| compound | symmetry | case | theory | remark | result | lab value |
|---|---|---|---|---|---|---|
| BaLi2RbSe4 | I4mm | - | r²SCAN | doubtful | near-Fermi-level density of states (DOS, window half-width ≈ 0.2 eV) 0.233 states/eV per atom | - |
| ordered GaTe$_{0.5}$Se$_{0.5}$ | P$\bar{6}$m2, no. 187 | (0001) in-plane biaxial strain of -2% | HSE06@PBE | - | computed E$_{g}$ (direct) 1.237 eV | GaTe0.5Se0.5 (alloy, monoclinic, C2/m): band gap 1.8 eV (nanostructure, photoluminescence) |
| 2H-NbS$_{2}$ | - | at 0.5 GPa | LDA (VWN) | - | near-Fermi-level density of states (DOS, window half-width ≈ 0.2 eV) 0.880 states/eV per atom | - |
| Sr$_{2}$TiNbO$_{6}$ | I4/m, no. 87 | (001) in-plane biaxial strain of +2% | PBE | - | mean atomic volume 13 Å^3/atom | - |
| TiIr$_{4}$Al | F$\bar{4}$3m, no. 216 | - | PBEsol | - | mean atomic volume 16 Å^3/atom | - |
| Na2S | P63/mmc | at 2 GPa | PBE | - | computed energy gap 1.9 eV | - |
| Al4PAs2Sb | Pm | +2.4% uniaxial strain along [001] | GFN1-xTB (tight binding) | - | mean atomic volume 22 Å^3/atom | - |
| HfZrS4 | P-3m1 | - | PBE0@PBE | - | computed energy gap 2.3 eV | - |
| BiSbTe$_{3}$ | Cm, no. 8 | - | PBE+D3(BJ) | doubtful | near-Fermi-level density of states (DOS, window half-width ≈ 0.2 eV) 0.045 states/eV per atom | - |
| Ruddlesden-Popper Sr$_{2}$TiO$_{4}$ | - | at 15 GPa | PBE | - | mean atomic volume 13 Å^3/atom | Sr2TiO4 (I4/mmm) at ambient pressure: volume 13.58 Å³/atom (diffraction) |
| PbCl2-type YbH$_{2}$ | - | uniaxial strain ∥ [100]: +2% | PBEsol | doubtful | lattice parameter along the a axis 5.739 Å; lattice parameter b 3.464 Å | YbH2 (Pnma): a = 5.871, b = 3.561, c = 6.763 Å (diffraction, on the paper's own axes) |
| ordered ThNBr$_{0.5}$Cl$_{0.5}$ | P2$_{1}$/m, no. 11 | +3% biaxial strain in (001), no Poisson relaxation | r²SCAN | doubtful | reciprocal of the direction-averaged inverse hole effective mass 1.147 m₀ | - |
| α-B | - | uniaxial strain ∥ [1$\bar{1}$00]: +1.5% | AM05 | without LO-TO splitting | top zone-centre optical mode 1178 cm^-1 | - |
| zinc-blende ZnS | F-43m | - | HSE03 | - | computed energy gap 3.2 eV | band gap 3.54 eV (zincblende, 300 K, direct) |
| InGaAl2S6 | R3 | - | PET-MAD-S 1.6 (machine-learned potential) | - | mean atomic volume 19 Å^3/atom | - |
| ordered Ba$_{0.5}$Sr$_{0.5}$Zr$_{0.5}$Ti$_{0.5}$O$_{3}$ | Pmm2, no. 25 | uniaxial strain ∥ [001]: -2.4% | rigid-ion Morse (force field) | - | mean atomic volume 13 Å^3/atom | - |
| TiWO$_{5}$ | Pmn2$_{1}$, no. 31 | +0.75% shear deformation between [010] and [100] | MACE-MPA-0 (machine-learned potential) | - | E(ε) − E(0) 0.147 meV per atom; shear component of the stress tensor 0.463 GPa | - |
| SnZnO2 | P4mm | - | SevenNet-0+D3(BJ) (machine-learned potential) | doubtful: it relaxed to a cell whose proportions differ from the given one's by over 8% | mean atomic volume 15 Å^3/atom | - |
| MoReTe$_{4}$ | Cm, no. 8 | uniaxial strain ∥ [010]: -0.5% | PBE+D3(BJ) | - | near-Fermi-level density of states (DOS, window half-width ≈ 0.2 eV) 0.420 states/eV per atom; E(ε) − E(0) 0.129 meV per atom; longitudinal stress in uniaxial tension (+) or compression (−) -0.520 GPa | - |
| hcp Ir | P6$_{3}$/mmc, no. 194 | at 20 GPa | r²SCAN | - | lattice parameter along the a axis 2.692 Å; lattice constant c 4.364 Å; theoretical density 23.31 g/cm^3; mean nearest-neighbour (NN) spacing 2.679 Å; shortest center-to-vertex distance in the Ir coordination polyhedron 2.679 Å; maximum first-shell bond length around iridium 2.692 Å | Ir (Fm-3m) at ambient pressure: density 22.4 g/cm³ (298 K, rounded value) |
| hexagonal Mg$_{2}$Ni | - | (10$\bar{1}$0) in-plane biaxial strain of -1.2% | r²SCAN | - | near-Fermi-level density of states (DOS, window half-width ≈ 0.4 eV) 0.460 states/eV per atom | - |
| Hf$_{2}$S | P6$_{3}$/mmc, no. 194 | (0001) in-plane biaxial strain of -1.6% | SevenNet-l3i5 (machine-learned potential) | - | mean atomic volume 19 Å^3/atom | - |
| CuPt-ordered InP$_{0.5}$As$_{0.5}$ | R3m, no. 160 | - | GFN1-xTB (tight binding) | - | E$_{rel}$ (reference: P3m1 ordering, 17% unlike pairs) -6.371 meV per atom | - |
| Cr3Si-type Nb$_{3}$Sb | - | - | CHGNet 0.3.0 (machine-learned potential) | without LO-TO splitting | top zone-centre optical mode 151 cm^-1 | highest zone-centre phonon 257 cm⁻¹ (single crystal, 283 K, Raman scattering) |